Simulation summary

We ran HSE06 on CaY2CF4 (R-3m, No. 166) and found that its computed least direct gap is 2.46 eV and its density is 4.45 g/cm³.

We ran HSE06 on Cs2Cu(SH)S (C2/m, No. 12) and found that its computed least direct gap is 2.46 eV.

When Cu3TeI (P2_13, No. 198) is calculated with HSE06, the computed least direct gap is 1.52 eV.

We ran HSE06 on ilmenite-type magnesium metastannate (R-3, No. 148) and found that its computed least direct gap is 4.73 eV.

We ran HSE06 on Cs2Cu4O3 (C2/m, No. 12) and found that its computed least direct gap is 2.39 eV.

When PbZrF6 (Cmme) is calculated with r2SCAN, the computed least direct gap is 5.62 eV.

When BaHg2CdS4 (I222, No. 23) is calculated with HSE06, the computed least direct gap is 2.74 eV.

We ran HSE06 on Rb2ScInO4 (C2/m, No. 12) and found that its computed least direct gap is 4.49 eV.

We ran HSE06+D3 on TaICl (F-43m, No. 216) and found that its computed least direct gap is 2.17 eV, its density is 8.23 g/cm³ and its energy above competing phases is 220 meV/atom.

When Na2GeTeO6 (R3, No. 146) is calculated with HSE06, the computed least direct gap is 5.08 eV.

We ran r2SCAN on aluminum orthovanadate (AlVO4) (P-1, No. 2) and found that its computed least direct gap is 3.52 eV.

We ran HSE06+D3 on CaSnI4 (C2/m, No. 12) and found that its computed least direct gap is 2.83 eV, its density is 4.79 g/cm³ and its energy above competing phases is 2 meV/atom.

We ran HSE06 on KLuO2 (R-3m, No. 166) and found that its computed least direct gap is 5.45 eV.

We ran HSE06+D3 on In2AlAsSe3 (Cm, No. 8) and found that its computed least direct gap is 1.50 eV, its density is 5.14 g/cm³ and its energy above competing phases is 35 meV/atom.

When HfO(TeO3) (P21/c) is calculated with r2SCAN+rVV10, the computed least direct gap is 4.04 eV.

We ran r2SCAN on BaMgBiF (P4/nmm) and found that its computed least direct gap is 1.38 eV. In experiments on it, the band gap is 0.9 eV (LaOAgS-type (1111) tetragonal, powder, diffuse reflectance).